Computed values

[r²SCAN] CaPr2Y2Zn3 (space group P4/mmm): volume = 27.6 Å³ per atom
[rev-vdW-DF2] rhombohedral boron monosulfide: volume = 13.7 Å³ per atom
[r2SCAN+U] Rh2WO6 (space group Pbcn): volume = 10.6 Å³ per atom
[r²SCAN] titanium monosulfide (space group I41md): volume = 14.8 Å³ per atom; vs lab value: TiS (R-3m): volume = 14.86 Å³/atom (diffraction)
[r2SCAN+rVV10] SnGeO3 (space group R-3): volume = 14.6 Å³ per atom
[r²SCAN] VTc3 (space group Fm-3m): volume = 14.1 Å³ per atom
[r²SCAN] BeGeAs2 (space group I-42d): volume = 19.8 Å³ per atom
[r²SCAN] HfAsTe (space group Immm): volume = 22.5 Å³ per atom